DFT results

indium gallium aluminum nitride (InGa<sub>4</sub>AlN<sub>6</sub>) (space group Cm); CHGNet 0.3.0+D3(BJ) (machine-learned potential); volume: 11.9 Å³/atom
WMoGe2Si2 (space group C2/m); PBE; volume: 14.5 Å³/atom
hafnium platinum silicide (HfPtSi) (space group Pnma); r2SCAN; volume: 16.0 Å³/atom; vs experiment: volume 15.91 Å³/atom (diffraction)
silicon; optB86b-vdW; volume: 20.3 Å³/atom; vs experiment: volume 20.02 Å³/atom (diffraction)
ordered Ta<sub>0.5</sub>Nb<sub>0.5</sub>C (space group R-3m); PBEsol; volume: 11.0 Å³/atom
4H-SiC (space group P63mc); PET-OMat-S (machine-learned potential); volume: 10.5 Å³/atom; vs experiment: SiC (R3m): volume 10.33 Å³/atom (diffraction)
Sn<sub>2</sub>BiSb<sub>3</sub>Te<sub>8</sub> (space group Pm); PBE; volume: 32.8 Å³/atom
half-Heusler TiPtGe (space group F-43m); PBE; volume: 18.0 Å³/atom
baddeleyite titanium dioxide; PBE; volume: 10.0 Å³/atom; vs experiment: volume 8.68 Å³/atom (diffraction)
Al<sub>5</sub>InGa<sub>2</sub>P<sub>2</sub>As<sub>6</sub> (space group Pm); GFN1-xTB (tight binding); volume: 22.4 Å³/atom
silver(II,III) oxide (space group P2<sub>1</sub>/c); MACE-MPA-0 (machine-learned potential); volume: 13.7 Å³/atom; vs experiment: volume 12.84 Å³/atom (diffraction)
α-cadmium sulfate; PBE; volume: 13.0 Å³/atom; vs experiment: volume 12.12 Å³/atom (diffraction)
MoSSe (space group P3m1); rVV10; volume: 19.9 Å³/atom
ordered W<sub>0.75</sub>Mo<sub>0.25</sub> (space group R-3m); PBE; volume: 16.0 Å³/atom
PtNiGeSi (space group Pmn21); MACE-MPA-0 (machine-learned potential); volume: 14.5 Å³/atom
NbSnSeS<sub>3</sub> (space group Pm); PBE+D3(BJ); volume: 21.9 Å³/atom